First-principles data

| Formula | Symmetry | Method | Remark | Result | observed |
|---|---|---|---|---|---|
| LiVSiO4 | Cmcm, no. 63 | r2SCAN+U | - | density 3.66 g/cm³; energy above competing phases 9 meV/atom | - |
| KTbSe4 | P4/nbm, no. 125 | DFT-HSE06 | 4f levels left out | theoretical band gap 1.24 eV | band gap = 1.65 eV (UV-vis reflectance) |
| Pr3Si2S8I | C2/c, no. 15 | r2SCAN+rVV10 | - | density 4.24 g/cm³; energy above competing phases -36 meV/atom | density = 4.326 g/cm³ (monoclinic, single crystal, calculated from X-ray cell) |
| PtAlGe | F-43m | DFT-r2SCAN | - | volume 17.3 Å³ per atom | - |